First-principles data

Crystal, Space group, System, Method, Remark, E_form [eV atom⁻¹], observed
MoCrB₄, P-6m2, -, GGA-PBE, -, -0.42, -
BaLiH₃, Pm-3m, -, GGA-PBE, -, -0.54, -
NbTaVC₃, C2/m, "C2/m ordered phase, 56% dissimilar pairs", AM05, doubtful: it includes the strain energy of another functional's geometry, -0.60, -
NbWTa₂P₄, P3m1, -, SevenNet-l3i5 (machine-learned potential), -, -0.90, -
ZnCuO₂, P3m1, -, rVV10, doubtful: it includes the strain energy of another functional's geometry, -1.09, -
LiBSe₂, P3m1, -, r²SCAN, doubtful: it includes the strain energy of another functional's geometry, -0.38, -
HfSi, Cmmm, -, PET-OMat-S (machine-learned potential), doubtful: it relaxed to a cell whose proportions differ from the given one's by over 8%, -0.46, "HfSi (Pnma): formation enthalpy -34 kcal/mol (298 K, listed as formation energy)"
MoW₂NbSe₈, Pmm2, -, rev-vdW-DF2, -, -0.66, -
CdGeCS, Pmm2, -, GGA-PBEsol, -, 0.28, -
TiSn3S8, R-3m, -, r²SCAN, -, -0.70, -
GeSiC2, P3m1, -, PW91, doubtful: it includes the strain energy of another functional's geometry, 0.12, -
AlIn₂P₃, P3m1, -, MACE-MPA-0 (machine-learned potential), -, -0.34, -
ZrMgY₂O₆, P2₁/c, -, MACE-MPA-0+D3(BJ) (machine-learned potential), -, -3.54, -
Sb₂GaP₂As, P3m1, -, PBE+D3(BJ), doubtful: it includes the strain energy of another functional's geometry, 0.18, -
GeIn₂STe₃, R3m, -, r²SCAN+rVV10, doubtful: it includes the strain energy of another functional's geometry, -0.34, -
GeTiO₄, Cmmm, -, rSCAN, doubtful: it includes the strain energy of another functional's geometry, -2.56, -
CrNbC, P3m1, -, SevenNet-l3i5 (machine-learned potential), -, -0.15, -
Nb₂TaP₃, P-6m2, -, DFT-LDA, doubtful: it includes the strain energy of another functional's geometry, -1.07, -
Mo₃O, P-31c, -, revTPSS, doubtful: it includes the strain energy of another functional's geometry, -0.25, -
ZrAl₂BaO₆, R32, -, GGA-PBE, doubtful: it includes the strain energy of another functional's geometry, -2.94, -
Ti₂Pt₂GeSi₃, Pm, -, PET-OMat-S (machine-learned potential), -, -0.54, -
TiIn₂MgS₆, R3, -, PET-OMat-S (machine-learned potential), -, -0.88, -
Al₄Sb₃Bi, P-4m2, -, GGA-PBE, -, -0.10, -
PtFe₆Mn, P4/mmm, -, GGA-PBEsol, -, 0.03, -
Zn₃V₄Ti, Ibam, -, GGA-PBE, -, 0.13, -
VTa₃Se₈, -, freestanding sheet, GGA-PBEsol, doubtful: it includes the strain energy of another functional's geometry, -0.74, -
CsS₂O₆, R-3m, -, GGA-PBE, -, -0.58, -
AlGaB2P4, P-42m, -, GGA-PBEsol, -, -0.22, -
tetragonal BaO2, I4/mmm, -, SCAN, -, -2.18, "formation enthalpy -634.2 kJ/mol (298 K, Kubaschewski thermochemical tables)"
HgPdRbCsI₆, P4₂/mmc, -, GGA-PBE, -, -0.89, -
SrCdAsBr, Pmm2, -, PBE+D3(BJ), -, -0.97, -
cubic perovskite TiSrO₃, -, -, SCAN, -, -3.53, formation enthalpy -400.9 kcal/mol (298 K)